First-principles data

| Compound | Symmetry | Case | Theory | Remark | Result | measured |
|---|---|---|---|---|---|---|
| Hf3ZrO8 | P1 | - | GGA-PBE | - | bulk modulus K 193 GPa | - |
| ScSb$_3$SeTe$_5$ | Cm | - | PET-OMAD-S (machine-learned potential) | doubtful: it includes the strain energy of another functional's geometry | E$_{form}$ -0.37 eV per atom | - |
| SnGe$_3$Se$_3$Te | Pm | [100]–[010] shear strain: +3.6% | SCAN | - | computed minimum direct band gap 0.515 eV | - |
| MnPtGe | P-62m | - | GGA-PBE | - | magnetic moment per atom 1.11 μB per atom | MnPtGe (P-62c): saturation moment per atom = 1.1 μB (powder, 1.8 K, SQUID magnetometry) |
| PbSi5N8 | R-3m | - | GGA-PBEsol | - | average volume per atom 9.4 A^3/atom | - |
| ordered Mg$_{0.75}$Zn$_{0.25}$O | Pm-3m | -3% axial strain in the [111] direction | GGA-PBE | - | effective mass of electrons 0.27 m_e | - |
| GeBi$_2$S$_2$Te$_2$ | I-4m2 | P = 2 GPa | GGA-PBE | - | average volume per atom 27.5 A^3/atom | - |
| CoNbSi2 | Pmmm | - | GGA-PBE | - | frequency of the lowest Γ-point optical mode (negative values denote imaginary frequencies) -150.7 cm^-1 | - |
| K$_2$SnCl$_6$ | P2$_1$/c | - | GGA-PBEsol | - | average volume per atom 27.7 A^3/atom | K2SnCl6 (P4/mnc): volume = 27.61 Å³/atom (diffraction) |
| HfSi3C3Sn | R3m | - | rev-vdW-DF2 | - | density of electronic states g(E) within roughly 0.2 eV on either side of the Fermi level 0.301 states/eV per atom | - |
| InGa2AlO6 | R3 | R3 order with 100% unlike pairs | MACE-MPA-0+D3(BJ) (machine-learned potential) | - | relative energy taking the R3 atomic ordering with 54% unlike-species pairs as zero 4.384 meV per atom | - |
| CuZn4O5 | Imm2 | - | MACE-MPA-0 (machine-learned potential) | - | frequency of the lowest Γ-point optical mode (negative values denote imaginary frequencies) 64.08 cm^-1 | - |
| BAs | P6$_3$mc | using the BP cell parameters | GFN1-xTB (tight binding) | - | C$_{33}$ 545.8 GPa; C$_{44}$ 118.4 GPa | - |
| Ta$_2$V$_3$Si | P6$_3$/mmc | +3% equibiaxial strain in (0001) | SevenNet-0 (machine-learned potential) | - | energy difference ΔE with respect to the unstrained lattice 19.67 meV per atom; mean in-plane stress (negative in compression) 6.753 GPa | - |
| Fe$_2$Co$_3$Ni$_3$ | Pmmm | - | MEAM (force field) | without LO-TO splitting | highest-frequency Γ mode without LO–TO splitting 302 cm^-1 | - |
| TiReSi | P-62m | +3% uniaxial strain along [0001] | GGA-PBE | - | a 6.762 Å; lattice parameter c 3.340 Å; ρ 9.873 g/cm3; average nearest-neighbour interatomic distance 2.525 Å; shortest bond length from Ti to its first coordination sphere 2.648 Å; longest center-to-vertex distance in the Ti coordination polyhedron 2.929 Å | unstrained TiReSi (P-62m): a = 6.787, c = 3.223 Å |
| NbP | I4$_1$md | -4.5% equibiaxial strain in (100) | PET-MAD-S 1.6+D3(BJ) (machine-learned potential) | - | average volume per atom 14.8 A^3/atom | - |
| Ta$_2$O$_5$ | C2/m | -1% equibiaxial strain in (001) | HSE06@PBE | - | computed minimum direct band gap 3.895 eV | unstrained Ta2O5 (Amm2): band gap = 4.0 eV (powder, diffuse reflectance) |
| La$_3$Re$_2$O$_{10}$ | C2/m | - | LAK | - | highest spin magnetic moment among all atomic sites 0.354 μB | - |
| ordered Cd$_{0.5}$Hg$_{0.5}$Te | R3m | -1% axial strain in the [1-100] direction | PET-OMat-S (machine-learned potential) | - | average volume per atom 36.6 A^3/atom | - |
| ordered NiGe$_{0.5}$Si$_{0.5}$ | P2$_1$/m | - | GGA-PBE | - | density of electronic states g(E) within roughly 0.2 eV on either side of the Fermi level 0.288 states/eV per atom | - |
| rhombohedral Sb | - | P = 1 GPa | GGA-PBEsol | - | average volume per atom 29.2 A^3/atom | Sb (R-3m) at ambient pressure: volume = 30.14 Å³/atom (diffraction) |
| CrTiHfN$_3$ | P3m1 | +1% equibiaxial strain in (0001) | GGA-PBEsol | - | density of electronic states g(E) within roughly 0.2 eV on either side of the Fermi level 0.416 states/eV per atom; electron spin polarization in an energy window around E$_F$ 9.61 %; highest spin magnetic moment among all atomic sites 2.411 μB | - |
| AgInOS | P3m1 | - | LDA | - | density of electronic states g(E) within roughly 0.2 eV on either side of the Fermi level 0.418 states/eV per atom | - |
| NiCu$_4$ | R-3m | [1-100]–[0001] shear strain: +2.4% | EAM (force field) | - | energy difference ΔE with respect to the unstrained lattice 0.973 meV per atom; shear stress 1.091 GPa | - |
| BaCaW$_2$O$_8$ | I-4 | - | GGA-PBEsol | - | E$_{form}$ -2.65 eV per atom | - |
| LuIn$_3$ | Pm-3m | - | rev-vdW-DF2 | - | average volume per atom 24.0 A^3/atom | volume = 23.59 Å³/atom (diffraction) |
| NaNi$_2$P$_2$O$_8$ | P2$_1$/c | - | PBE+U | - | magnetic moment per atom 0.23 μB per atom | - |
| LaYTi$_2$O$_6$ | P-3m1 | - | MACE-MPA-0 (machine-learned potential) | - | G$_{Hill}$ 45.78 GPa; Hill Young's modulus E$_H$ 124.4 GPa; C$_{11}$ 180.3 GPa; C$_{12}$ 116.2 GPa; C$_{13}$ 127.6 GPa; C$_{33}$ 236.1 GPa | - |
| CsCl-type AuLi | Pm-3m | - | r²SCAN | - | average volume per atom 15.1 A^3/atom | - |
| ordered Cd$_{0.2}$Zn$_{0.8}$S | P3m1 | - | r²SCAN | - | average volume per atom 20.7 A^3/atom | - |
| SrZrO3 | Pnma | -3% uniaxial strain along [010] | PBE0@PBE | - | computed minimum direct band gap 6.407 eV | - |